CdZnS2 (space group #156), -3.6% uniaxial strain along [1-100]; PBE+D3(BJ); calculated energy gap: 1.45 eV
B2 PdCu (space group Pm-3m), at 12 GPa; GGA-PBEsol; average volume per atom: 12.3 A^3/atom [measured: PdCu (Pm-3m) at ambient pressure: volume = 13.34 Å³/atom (diffraction)]
PdNi (space group #187); AM05; average volume per atom: 12.7 A^3/atom
delafossite AgCrO2 (space group R-3m); PBE0; calculated energy gap: 3.51 eV [measured: band gap = 1.68 eV]
NiFe (space group #187); GGA-PBEsol; net magnetization: 1.56 Bohr magnetons per atom [measured: NiFe (alloy, Fm-3m): saturation moment per atom = 1.64 μB (magnetic induction)]
Sr3HfSn2O9 (space group #123); GGA-PBE; average electron effective mass: 0.27 m0
PbBi2TiO6 (space group #25); GGA-PBEsol; calculated energy gap: 1.34 eV
Tl3NbSe4 (space group #217), on the lattice of Tl3VSe4; HSE; calculated energy gap: 2.70 eV